Simulation summary

| crystal | theory | volume [Å³/atom] | measured |
|---|---|---|---|
| Heusler Ni2MnSn | CHGNet 0.3.0 (machine-learned potential) | 14 | volume = 13.91 Å³/atom (diffraction) |